## InY2Zn [I4/mmm, no. 139]
r2SCAN results
mean atomic volume: 24.7 A^3/atom

## In2Ga5Sb7 [R3m]
HSE06 results
calculated band gap Eg: 0.27 eV

## BaCuIn5 [P4/mmm, no. 123]
PBEsol results
ΔHf: -0.18 eV per atom

## LaNb2Al4 [I4/mmm]
PBEsol results
remark: without LO-TO splitting
highest phonon wavenumber at q = 0 (without LO–TO splitting): 337 1/cm

## 2H-Au, -1% uniaxial strain along [11-20]
PBEsol results
average DOS within approximately ±0.2 eV of the Fermi level: 0.297 states/eV per atom
mean Fermi velocity ⟨vF⟩: 12.93 10⁵ m/s

## CdMgO3Zn [P1, no. 1]
MACE-MPA-0+D3(BJ) (machine-learned potential) results
mean atomic volume: 13.3 A^3/atom

## V3Mo [P4/mmm]
WC results
average DOS within approximately ±0.2 eV of the Fermi level: 1.433 states/eV per atom
mean Fermi velocity ⟨vF⟩: 3.799 10⁵ m/s

## AuCoNa2O4 [Pm, no. 6]
r2SCAN results
net magnetization: 0.00 μ_B/atom

## Hg4MgSe4Te2Zn [Cm, no. 8], at 8 GPa
HSE06 results
calculated smallest direct gap: 1.375 eV

## Ca3O7Ti2 [I4/mmm, no. 139], on the lattice of Sr3Ti2O7
GW (G₀W₀@r2SCAN) results
calculated smallest direct gap: 4.097 eV
experiment: unstrained Ca3O7Ti2 (Cmc21): band gap = 3.94 eV (single crystal, 300 K, optical absorption)

## BaPt2Zn3 [P6/mmm]
PBEsol results
elastic constant C33: 188.9 GPa
elastic constant C44: 41.06 GPa
Drude ħω_p (rms average over x, y and z): 5.252 eV
basal-plane Drude plasma energy ħω_p: 4.228 eV
Drude plasma energy ħω_p along the c axis: 6.855 eV
orientationally averaged ρλ figure of merit: 13.91 10⁻¹⁶ Ω m²

## LiVTe2 [P63/mmc]
PET-OMAD-S (machine-learned potential) results
lowest ω_opt(Γ) (< 0 if imaginary): 36.28 1/cm